* Mn2FeCuSb2 in R3m: DFT (LDA) calculated VBM–CBM gap 0.00 eV
* Mn4Cr3SrO12 in No. 204: PBE+U net magnetic moment μ 1.20 μ_B/atom
* ordered AlSe0.625S0.375 in No. 156, on the lattice of Ga8Se5S3: PBE+D3(BJ) (remark: without LO-TO splitting) highest optical phonon frequency at Γ 472 cm^-1
* GaInNAs in No. 8: MS2 (remark: doubtful: it includes the strain energy of another functional's geometry) E_form 0.01 eV atom⁻¹
* Zn2BaAs2 in No. 62, -1.5% uniaxial strain along [100]: DFT (LDA) volume per atom 21.6 Å³ per atom [lab value: unstrained Zn2BaAs2 (Pnma): volume = 23.19 Å³/atom (diffraction)]
* cubic PbRbI3: DFT-PBE Voigt–Reuss–Hill shear modulus 6.17 GPa, modulus of elasticity (Hill average) 16.26 GPa, C11 35.59 GPa, C12 4.51 GPa, C44 2.95 GPa
* Pt3Al7 in Im-3m: DFT (r2SCAN) (remark: doubtful: it includes the strain energy of another functional's geometry) E_form -0.79 eV atom⁻¹
* B6N5P in No. 8, -2% biaxial strain in the (010) plane: DFT (LDA) calculated minimum direct band gap 2.227 eV